- Au8Ag in I4/mmm, #139, uniaxially strained by -0.5% along [110]: HSE06 hybrid DFT calculated E_gap 0.00 eV
- Be2CdZn2Se5 in I-4m2, #119: DFT (PBEsol) electron effective mass m* 0.14 m₀
- HfTiS3Se in Cm, #8, +3.6% shear deformation between [001] and [010]: evGW@r²SCAN calculated E_gap 1.29 eV
- Fe3Ni5 in Cmmm, #65: EAM (force field) cell volume per atom 11.2 Å³/atom
- Ni2Si in P63/mmc, #194, at the lattice parameters of Pd2Si: AM05 calculated E_gap 0.00 eV [experimental value: unstrained Ni2Si (Pnma): band gap 0 eV (metallic, no gap)]
- Mn2Al in I4/mmm, #139: optPBE-vdW compression modulus 203 GPa
- Ba2YNbO6 in Fm-3m, +1% uniaxial strain along [111], other dimensions held: GLLB-SC (remark: doubtful) electron effective mass m* 0.85 m₀
- NbCo3Al2 in P4/mmm, #123: DFT (PBEsol) N(E) within ~0.2 eV of EF 0.529 states/eV per atom
- Sb2RuFeO6 in Cm, #8, uniaxially strained by -3% along [100]: r2SCAN meta-GGA magnetic moment per atom 0.60 μ_B/atom
- Fe8CoNi in P3m1: PET-OMat-S (machine-learned potential) (remark: without LO-TO splitting) top zone-centre optical mode 292 cm⁻¹
- Sc4CoCu3 in P4/mmm, #123: r2SCAN meta-GGA ΔEf -0.30 eV atom⁻¹
- BaAlBO3F2 in P63/m, #176, P = 8 GPa: DFT (PBEsol) cell volume per atom 11.0 Å³/atom [experimental value: BaAlBO3F2 (P63/m) at ambient pressure: volume 12.12 Å³/atom (diffraction)]
- Ga3Te4 in C2/m, #12: DFT (PBEsol) N(E) within ~0.2 eV of EF 0.238 states/eV per atom
- FePd3Pt5 in Imm2, #44, ferromagnetic (110) planes stacked antiferromagnetically: DFT (PBEsol) magnetic moment per atom 0.00 μ_B/atom
- AgAuNiSb in P3m1: HISS+SOC calculated E_gap 0.00 eV
- NiCo2HfO6 in R3, #146, under biaxial strain of +0.8% in the (0001) plane: HISS electron effective mass m* 1.28 m₀
- chalcopyrite AgAlTe2, under biaxial strain of +1.5% in the (100) plane: mBJ electron effective mass m* 0.18 m₀
- Y3ScO6 in R-3: DD-r²SCANH calculated E_gap 7.16 eV
- Ti5Ge in P-62m: DFT-LDA (remark: doubtful: it includes the strain energy of another functional's geometry) ΔEf -0.25 eV atom⁻¹
- ordered W0.0625Mo0.9375 in Pm-3m, #221: HISS+SOC N(E) within ~0.4 eV of EF 0.434 states/eV per atom
- Co2Cu5Al in R-3m, #166, uniaxially strained by -1.5% along [0001]: MACE-MPA-0 (machine-learned potential) cell volume per atom 12.0 Å³/atom
- ZrVSnSe6 in P3m1, #156: HSE12 magnetic moment per atom 0.11 μ_B/atom
- tausonite (SrTiO3), under biaxial strain of -2.4% in the (111) plane: optB88-vdW cell volume per atom 11.8 Å³/atom [experimental value: unstrained SrTiO3 (Pm-3m): volume 11.85 Å³/atom (diffraction)]
- MnNb2S4Se2 in P3m1, spins alternating (10-10) planes: rVV10 (remark: doubtful) spin polarization ratio near the Fermi energy -2.53 %
- In5GaP4Sb2 in Cm, #8, under biaxial strain of +0.8% in the (001) plane: MS1 (remark: doubtful: the gap is so narrow that the bands may be crossed or inverted) calculated E_gap 0.03 eV
- Ba3Zn4Ge2 in C2/m, #12: r2SCAN meta-GGA lattice constant a 12.48 Å, lattice constant b 4.411 Å, cell length c 9.174 Å, density 5.420 g/cm^3, average nearest-neighbor distance 2.860 Å, lattice parameter β (conventional cell) 96.82 deg
- Zr3Se2Te4 in P-3m1, #164: HSE06+D3(BJ) lowest ω_opt(Γ) (< 0 if imaginary) 29.63 cm⁻¹
- RbBaAs in P-62m, #189, at the lattice parameters of KBaAs: HSE06 hybrid DFT calculated E_gap 0.94 eV
- Mn2Au4Cu3 in C2/m: PET-OMat-S (machine-learned potential) cell volume per atom 15.2 Å³/atom
- SiCl4 in I-43m, #217, P = 1 GPa: HSE06+D3 calculated E_gap 7.20 eV
- RbSc2TlSe4 in P-6m2, #187: HSE06 hybrid DFT calculated lowest direct band-gap energy E_dir 2.718 eV, direction-averaged hole mass mh (harmonic mean) 0.578 m₀
- Lu2Pt2In in P4/mbm, #127, at the lattice parameters of Y2Pt2In: DFT (PBEsol) compression modulus 94 GPa